Calculated properties

At the DFT (r2SCAN) level, Mg2RuH2 [I4/mmm] shows a volume of 11.1 Å³/atom.

According to DFT (r2SCAN), tetragonal Li₄Cl [I4₁/amd, no. 141] has a volume of 20.3 Å³/atom.

At the DFT (PBEsol) level, IrP [P21/c] shows a volume of 14.3 Å³/atom.

Experiment gives HfN (Fm-3m) a volume of 11.53 Å³/atom (diffraction). According to r2SCAN+rVV10, rock-salt HfN [Fm-3m] has a volume of 11.5 Å³/atom.

According to DFT (PBEsol), Mg2ZnGa [Fm-3m] has a volume of 17.9 Å³/atom.

At the DFT (r2SCAN) level, tetragonal Co₂NiAl₄ [P4/mmm, no. 123] shows a volume of 12.9 Å³/atom.

According to r2SCAN+rVV10, rhombohedral Sc₂OCl₂ [R3̄m, no. 166] has a volume of 19.0 Å³/atom.

At the r2SCAN+rVV10 level, monoclinic InSnTeI [Pm, no. 6] shows a volume of 34.0 Å³/atom.

According to rev-vdW-DF2, orthorhombic NbOBr₂F [Imm2, no. 44] has a volume of 24.4 Å³/atom.

At the DFT (PBEsol) level, CaMgCd [P4/nmm] shows a volume of 26.7 Å³/atom.

According to hybrid DFT (HSE06), LiCo2O4 [P2/m] has a volume of 9.2 Å³/atom.

According to DFT (r2SCAN), monoclinic ordered W₀.₅Mo₀.₅O₃ [Pc, no. 7] has a volume of 13.2 Å³/atom.

According to r2SCAN+rVV10, trigonal HfZnAs₂ [P3m1, no. 156] has a volume of 21.2 Å³/atom.

At the DFT (r2SCAN) level, rhombohedral RbCu₂Si [R3̄m, no. 166] shows a volume of 22.9 Å³/atom.

According to DFT (PBE), orthorhombic NbIrAs [Pnma, no. 62] has a volume of 15.9 Å³/atom.

Experiment gives TeO2 (P41212) a volume of 14.70 Å³/atom (diffraction). At the r2SCAN+rVV10 level, orthorhombic TeO₂ [Pbcn, no. 60] shows a volume of 16.8 Å³/atom.

Measurements on NaSbS2 (P-1) find a volume of 23.95 Å³/atom (diffraction). At the rev-vdW-DF2 level, monoclinic NaSbS2 [C2/c] shows a volume of 23.8 Å³/atom.

At the DFT (r2SCAN) level, hexagonal HfPdGe [P6̄2m, no. 189] shows a volume of 16.9 Å³/atom.

At the rev-vdW-DF2 level, rhombohedral Sb₂SeI [R3̄m, no. 166] shows a volume of 32.5 Å³/atom.

According to DFT (r2SCAN), Li2InSbS4 [P2/c] has a volume of 19.6 Å³/atom.

At the DFT (r2SCAN) level, monoclinic BaB₈O₆ [C2/m, no. 12] shows a volume of 11.1 Å³/atom.

In the lab, Cs2LiNbS4 (P-1) shows a volume of 30.37 Å³/atom (diffraction). According to r2SCAN+rVV10, Cs2LiNbS4 [P-1] has a volume of 30.4 Å³/atom.

According to rev-vdW-DF2, triclinic HgPSe₂S [P1̄, no. 2] has a volume of 25.2 Å³/atom.

At the DFT (r2SCAN) level, tetragonal CaMnAsH [P4/nmm, no. 129] shows a volume of 16.9 Å³/atom.